r²SCAN+rVV10 run on BaClO3V in Pnma, No. 62 finished: calculated widest gap near the Fermi level = 2.691 eV, calculated gap between filled and empty levels = 2.691 eV
optPBE-vdW run on K2Pb2O3 in I213, Cl substituting for O, 1 in 12 finished: calculated widest gap near the Fermi level = 1.117 eV, calculated gap between filled and empty levels = 0.000 eV
HSE06 run on H6OsSr2 in Fm-3m, No. 225, La incorporated on the Sr sublattice, on 1 of 8 sublattice sites finished: calculated widest gap near the Fermi level = 3.434 eV, calculated gap between filled and empty levels = 0.000 eV
r2SCAN run on RbK2SbBr6 in R3, neutral Sb vacancy, 40-atom cell finished: calculated widest gap near the Fermi level = 2.518 eV, calculated gap between filled and empty levels = 0.793 eV
HSE06 run on Cd8Se7Te in Pm, No. 6, neutral antisite Se on the Cd sublattice (site 5 of 6), simulation box of 32 atoms finished: calculated widest gap near the Fermi level = 1.495 eV, calculated gap between filled and empty levels = 1.495 eV
HSE06 run on stannite copper cadmium tin selenide, C incorporated on the Se sublattice, on 1 of 16 sublattice sites (remark: doubtful: the run may have ended in a false, metastable or unconverged electronic or spin state) finished: calculated widest gap near the Fermi level = 0.476 eV, calculated gap between filled and empty levels = 0.000 eV [experiment: undoped Cu2CdSnSe4 (stannite, I-42m): band gap 0.94 eV (300 K, direct, average or recommended value)]
MGGAC run on Cd2Mg2S3Se in Cmmm, No. 65 finished: calculated widest gap near the Fermi level = 1.255 eV, calculated gap between filled and empty levels = 1.255 eV
HSE06 run on S3TeW2, Bi incorporated on the W sublattice (next to 5 S and 1 Te) in a sheet, on 1 of 12 sublattice sites finished: calculated widest gap near the Fermi level = 0.552 eV, calculated gap between filled and empty levels = 0.552 eV, net spin moment of the cell = 1 μB, largest spin moment on one atom = 0.276 μB
HSE06 run on Lu4O15SeV4 in P1, No. 1 finished: calculated widest gap near the Fermi level = 2.279 eV, calculated gap between filled and empty levels = 2.279 eV
r2SCAN run on Al7As5P2 in Imm2, No. 44, neutral P vacancy, simulation box of 28 atoms finished: calculated widest gap near the Fermi level = 0.514 eV, calculated gap between filled and empty levels = 0.252 eV
HSE06 run on FeZn4Zr in F-43m, No. 216, Ru incorporated on the Fe sublattice, on 1 of 4 sublattice sites finished: calculated widest gap near the Fermi level = 0.415 eV, calculated gap between filled and empty levels = 0.415 eV
HSE06+D3(BJ) run on In4Ga4Se7Te in P1, neutral Se vacancy (site 7 of 7), 32-atom cell finished: calculated widest gap near the Fermi level = 0.885 eV, calculated gap between filled and empty levels = 0.885 eV
LC-ωPBE run on AsAu2BiCs4 in Amm2, No. 38 finished: calculated widest gap near the Fermi level = 5.992 eV, calculated gap between filled and empty levels = 5.992 eV
r²SCAN+rVV10 run on monoclinic indium digermanate, Ni incorporated on the In sublattice, on 1 of 6 sublattice sites finished: calculated widest gap near the Fermi level = 1.258 eV, calculated gap between filled and empty levels = 0.676 eV [experiment: undoped In2Ge2O7 (C2/m): band gap 4.43 eV]
HSE06 run on Mg6O8Si in Fm-3m, No. 225, neutral O vacancy (6-fold site), simulation box of 60 atoms finished: calculated widest gap near the Fermi level = 3.895 eV, calculated gap between filled and empty levels = 3.895 eV
LDA run on Li4SSe in P4/mmm finished: calculated widest gap near the Fermi level = 2.792 eV, calculated gap between filled and empty levels = 2.792 eV
HSE06@PBE run on AlGaS3 in P1, No. 1 finished: calculated widest gap near the Fermi level = 2.106 eV, calculated gap between filled and empty levels = 2.106 eV
DD-RSH-CAM run on AlIrMgTi in F-43m, No. 216 finished: calculated widest gap near the Fermi level = 1.381 eV, calculated gap between filled and empty levels = 1.381 eV
LDA run on Cl3La4NS3 in P6_3mc, No. 186, As incorporated on the N sublattice, on 1 of 4 sublattice sites finished: calculated widest gap near the Fermi level = 2.092 eV, calculated gap between filled and empty levels = 2.092 eV
DD-RSH-CAM run on F6GaNiTl in P312, No. 149 finished: calculated widest gap near the Fermi level = 8.075 eV, calculated gap between filled and empty levels = 8.075 eV, largest spin moment on one atom = 1.870 μB
PBEsol run on BaSrGeO4 in P21/m, neutral Ba interstitial, 28-atom cell finished: calculated widest gap near the Fermi level = 2.541 eV, calculated gap between filled and empty levels = 2.541 eV
PBEsol run on S3SbY in P2_1/m, No. 11 finished: calculated widest gap near the Fermi level = 0.698 eV, calculated gap between filled and empty levels = 0.698 eV
evGW0@r²SCAN run on perovskite cadmium metastannate, Se incorporated on the O sublattice (3-fold site), 8.33% Se doping finished: calculated widest gap near the Fermi level = 1.511 eV, calculated gap between filled and empty levels = 1.511 eV [experiment: undoped CdSnO3 (Pnma): optical gap 3.0 eV (at an unstated temperature)]
r²SCANh+SOC run on Cd3HgS4 in Pm, No. 6 finished: calculated widest gap near the Fermi level = 1.655 eV, calculated gap between filled and empty levels = 1.655 eV
HSE06 run on CdSeTe5Zn5 in P3m1, No. 156, I incorporated on the Se sublattice, on 1 of 4 sublattice sites (remark: doubtful) finished: calculated widest gap near the Fermi level = 1.187 eV, net spin moment of the cell = 0.500 μB, largest spin moment on one atom = 0.026 μB
r2SCAN run on wolframite-type scandium orthotantalate, Hf incorporated on the Ta sublattice, 25% Hf doping finished: calculated widest gap near the Fermi level = 4.491 eV, calculated gap between filled and empty levels = 0.000 eV
LC-ωPBE run on MoO4P in Cmcm, No. 63, vanadium incorporated on the Mo sublattice, on 1 of 8 sublattice sites (remark: not the ground state; doubtful) finished: calculated widest gap near the Fermi level = 7.896 eV
SOGGA run on silver aluminum disulfide in P3m1, No. 156, Na incorporated on the Ag sublattice, on 1 of 9 sublattice sites finished: calculated widest gap near the Fermi level = 1.687 eV, calculated gap between filled and empty levels = 1.687 eV [experiment: undoped AgAlS2 (I-42d): band gap 3.13 eV (single crystal, room-temperature gap)]
DD-r²SCANH run on Be2S3Se2Zn3 in R3m, No. 160 finished: calculated widest gap near the Fermi level = 3.755 eV, calculated gap between filled and empty levels = 3.755 eV
r2SCAN run on OPoSr2 in P4/nmm, No. 129, neutral O vacancy, simulation box of 32 atoms finished: calculated widest gap near the Fermi level = 1.799 eV, calculated gap between filled and empty levels = 0.000 eV
BEEF-vdW run on MgSc2MoO6 in R3 finished: calculated widest gap near the Fermi level = 2.533 eV, calculated gap between filled and empty levels = 0.000 eV
HSE06 run on zirconium disulphide, atomically thin sheet finished: calculated widest gap near the Fermi level = 2.078 eV, calculated gap between filled and empty levels = 2.078 eV